* AlB2-type CrB2 (space group P6/mmm): DFT (PBEsol) N(E) within ~0.2 eV of E_F 0.765 states/eV per atom, average Fermi velocity 2.817 10⁵ m/s, DOS spin polarization near E_F 46.11 %, maximum local spin moment 0.947 μ_B; vs expt.: ordered moment = 0.5 μB (hexagonal C32 (AlB2-type), single crystal, for Cr, neutron scattering)
* CuBr2 (space group C2/m), +0.8% biaxial strain in the (001) plane: r2SCAN+D3(BJ) N(E) within ~0.2 eV of E_F 0.699 states/eV per atom, average Fermi velocity 3.346 10⁵ m/s, energy difference ΔE with respect to the unstrained lattice 0.563 meV per atom, average in-plane normal stress (+ tensile, − compressive) 0.515 GPa
* HfC (space group Fm-3m), on the lattice of TaC: RPBE N(E) within ~0.2 eV of E_F 0.136 states/eV per atom
* strontium pernitride (SrN2) (space group I4/mmm): PBEsol+D3(BJ) N(E) within ~0.2 eV of E_F 0.476 states/eV per atom, average Fermi velocity 5.410 10⁵ m/s
* Ta2NbGe6 (space group C222), +1% biaxial strain in the (010) plane: DFT (PBEsol) N(E) within ~0.2 eV of E_F 0.398 states/eV per atom, energy difference ΔE with respect to the unstrained lattice 3.608 meV per atom, average in-plane normal stress (+ tensile, − compressive) 3.808 GPa
* beta1-Cu3Al (space group Fm-3m): DFT-LDA N(E) within ~0.2 eV of E_F 0.257 states/eV per atom, average Fermi velocity 12.03 10⁵ m/s
* AlBi2TiO6 (space group R-3): DFT-LDA N(E) within ~0.2 eV of E_F 0.332 states/eV per atom
* SnMgAu2Y2 (space group P3m1): r2SCAN meta-GGA N(E) within ~0.2 eV of E_F 0.710 states/eV per atom
* Bi2Ag4Na (space group R-3m): SCAN N(E) within ~0.2 eV of E_F 0.283 states/eV per atom
* MoNbSSe3 (space group P3m1), (0001) in-plane biaxial strain of -0.5%: GFN1-xTB (tight binding) (remark: doubtful: it relaxed to a cell whose proportions differ from the given one's by over 8%) N(E) within ~0.2 eV of E_F 0.772 states/eV per atom, energy difference ΔE with respect to the unstrained lattice 0.316 meV per atom, average in-plane normal stress (+ tensile, − compressive) -0.674 GPa
* NiCoW2 (space group Pmmm): DFT (PBEsol) N(E) within ~0.2 eV of E_F 0.706 states/eV per atom, average Fermi velocity 3.776 10⁵ m/s
* Ga2AsSb (space group P3m1), at the lattice parameters of In2AsSb: DFT-LDA (remark: doubtful) N(E) within ~0.2 eV of E_F 0.077 states/eV per atom
* RuNiAl4 (space group R-3m): DFT (PBEsol) N(E) within ~0.2 eV of E_F 0.547 states/eV per atom
* NiFe3 (space group Pm-3m), at the lattice parameters of Fe3Pt: DFT (PBEsol) N(E) within ~0.2 eV of E_F 1.278 states/eV per atom, DOS spin polarization near E_F -74.47 %, maximum local spin moment 2.762 μ_B
* Fe3Co3Si2 (space group R3m): r2SCAN meta-GGA (remark: doubtful) N(E) within ~0.2 eV of E_F 0.182 states/eV per atom, DOS spin polarization near E_F 94.32 %
* Pt3NiGeSi3 (space group Pm): r2SCAN meta-GGA N(E) within ~0.2 eV of E_F 0.259 states/eV per atom